First-principles data

PdPb2 in I4/mcm; r²SCAN+rVV10; majority-minus-minority spin polarisation of the current: 0.00 %; rms group velocity of electrons at the Fermi energy: 7.91 10⁵ m/s; minimum plasma energy ħω_p over all directions: 5.49 eV; product of bulk resistivity and electron mean free path: 12.7 10⁻¹⁶ Ω m²; resistivity–mean free path product along the most favorable axis: 12.2 10⁻¹⁶ Ω m²; resistivity–mean free path product along the least favorable axis: 13.9 10⁻¹⁶ Ω m²
BaCaCrF7 in P21/c; r²SCAN+U; crystallographic density D_x: 4.25 g/cm3; energy relative to competing phases: 32 meV per atom
La4Mg3Co2 in P2/m; r²SCAN, from the optical spectrum; plasma frequency ω_p of the free electrons: 2.05 eV
ScV3O9 in C2/c; r²SCAN+U; incompressibility: 34 GPa
Cs2Ba(TeO3)2 in R-3m, (0001)-oriented surface; DFT-r2SCAN; E_surf: 0.20 J/m^2
rock-salt TaC in Fm-3m; r²SCAN, intrinsic part, bands filled at 300 K; r2SCAN spin Hall conductivity with spin polarization parallel to the spin current: 0 ħ/e S/cm; spin Hall conductivity σ_SH from the r2SCAN meta-GGA: -251 ħ/e S/cm
NaP in P212121; derived from AMSET without the carriers' screening of phonons (r²SCAN's bands fitted to HSE06's, with spin-orbit coupling), and from the phonons' Boltzmann equation (r²SCAN); p-type zT_max at 600 K with κ_lat extrapolated from 300 K: 0.261
Cr4SiS8 in F-43m; Boltzmann equation in r²SCAN; Wigner coherence term as a fraction of the total lattice thermal conductivity at 300 K (r2SCAN, Boltzmann transport): 1.03 %; mean relative phonon linewidth at 300 K (BTE, r2SCAN): 0.71 %
CaTiGe2O6 in P-1, no spin; DFT-r2SCAN; V/N: 13.7 A^3/atom
CaMnSnO4 in Pnma; r²SCAN+U; highest magnetic moment on any atom: 4.18 μB; saturation magnetization: 0.00 T; energy of the lowest non-ferromagnetic order relative to the ferromagnetic state: -25 meV per magnetic atom
Sr3Cu4Zn4 in Immm, (411) surface; DFT-r2SCAN; E_surf: 0.73 J/m^2
BiO2 in C2/c; r²SCANh; static dielectric constant ε_0: 24.6
Sc2Bi in P4/nmm; r²SCAN+rVV10 (remark: the magnetic order is undecided); highest magnetic moment on any atom: 0.36 μB; saturation magnetization: 0.07 T; absolute spin polarisation at the Fermi level: 12 %; energy of the lowest non-ferromagnetic order relative to the ferromagnetic state: 3 meV per magnetic atom
LiTiO2 in I41/amd, (100) surface; r²SCAN+rVV10; E_surf: 1.33 J/m^2
LiSrIn4 in Cmcm, (010) surface; DFT-r2SCAN; work function φ: 3.36 eV
C15 ZrCo2 in Fd-3m; DFT-r2SCAN; formation enthalpy: -0.21 eV/atom; vs measured: formation enthalpy -107 kJ/mol (298 K, direct synthesis calorimetry)
Ba3Rh2In2 in Pbcm; r²SCAN+rVV10; incompressibility: 43 GPa
monoclinic Cu2GeS3, (010)-oriented surface; DFT-r2SCAN; E_surf: 0.48 J/m^2
PdTeBrCl in P-1; DFT-HSE06; calculated energy gap: 1.18 eV
TbMg in Fd-3m; DFT-r2SCAN; crystallographic density D_x: 5.50 g/cm3; D(E_F): 0.93 per eV per atom
ordered Mg0.25Cd0.75S in P-43m; DFT-HSE06; V/N: 24.7 A^3/atom
TbFe4Si2 in Pnnm, no spin; DFT-r2SCAN; V/N: 13.0 A^3/atom
Cd2Sb2AsCl in C2/c; DFT-HSE06; calculated energy gap: 1.06 eV
Rb2AgNbSe4 in Fddd; DFT-r2SCAN; electronic part of the relative permittivity at the r²SCAN level: 4.35